First-principles data

Calculations on Mn_Te⁰ in monoclinic MnTe2S6 (C2/m, No. 12) (supercell size: 27 atoms) with B3LYP (remark: doubtful) yield a computed max. energy gap near EF of 0.740 eV and a computed E_gap (HOMO-LUMO) of 0.740 eV.
With vdW-DF-cx, we obtain for the (11-20) surface of Zr3N (R-3c) (14.0 Å film) (remark: doubtful: it includes the strain energy of another functional's geometry) a surface formation energy of 2.62 J/m^2.
With WC, we obtain for cubic ordered Mo0.25W0.75 (Fm-3m, No. 225) (remark: doubtful: it includes the strain energy of another functional's geometry) a ΔH_mix from the Im-3m end members Mo and W of -5.030 meV/atom.
Calculations on Ag2CdSiS4 (Pmn21) with PBEsol (remark: doubtful) yield a total (electronic + ionic) dielectric constant of 9.6.
With PBEsol, we obtain for Pb substituting for Na in CsRbNa2S2 (P4mm) (1 in 8) a substitution energy of 2.70 eV.
Calculations on monoclinic Hf18Zr6N11F (Cm, No. 8) with r2SCAN yield a near-Fermi-level density of states (DOS, window half-width ≈ 0.4 eV) of 0.578 states/eV per atom.
With HSE06, we obtain for F_i⁰ in rhombohedral B2PSb (R3m, No. 160) (32 atoms per supercell, pure elements as reference) (remark: doubtful: it includes the strain energy of another functional's geometry) a formation enthalpy of 0.07 eV.
Calculations on tetragonal Ba4SbBiO (I4mm, No. 107) with B1WC yield a computed max. energy gap near EF of 1.352 eV and a computed E_gap (HOMO-LUMO) of 1.352 eV.
With r2SCAN+SOC, we obtain for V substituting for P in Ag3PS4 (Pmn21) (1 in 4) a computed max. energy gap near EF of 1.078 eV and a computed E_gap (HOMO-LUMO) of 1.078 eV. In experiments on undoped Ag3PS4 (Pmn21), the optical gap is 2.43 eV (at room temperature, by diffuse reflectance).
Calculations on Ti substituting for Si in CuSiO3 (Pmma) (25% Ti) with PBEsol (remark: not the ground state) yield a net spin magnetization integrated over the cell of 4 μ_B and a largest local spin magnetic moment μ_spin of 0.680 μ_B.
Calculations on As_Hg in stannite-type Cu2HgGeS4 (on 1 of 4 sublattice sites) with HSE06 (remark: doubtful) yield a net spin magnetization integrated over the cell of 0.259 μ_B and a largest local spin magnetic moment μ_spin of 0.076 μ_B.
Calculations on Co2ZnSi (Fm-3m) with PBEsol (remark: doubtful: the average over energy may be far from the value at the Fermi level itself, and can even change the other way) yield a near-Fermi-level density of states (DOS, window half-width ≈ 0.2 eV) of 0.669 states/eV per atom.
Calculations on tetragonal ordered In0.75Al0.25As (P-4m2, No. 115) with vdW-DF3-opt2 yield a computed E_gap (HOMO-LUMO) of 0.000 eV.
With GFN1-xTB (tight binding), we obtain for monoclinic ordered Sn0.5Ge2.5C (Cm, No. 8) a near-Fermi-level density of states (DOS, window half-width ≈ 0.4 eV) of 0.061 states/eV per atom.
Calculations on the (001) surface of TiPt2Zn2 (C2/m) (4.4 Å film) with HSE06 yield an E_vac − EF of 4.43 eV.
With r2SCAN, we obtain for tetragonal intermetallic PdAuCu4Al6 (I4/mmm, No. 139) an atomic volume of 13.6 Å3/atom.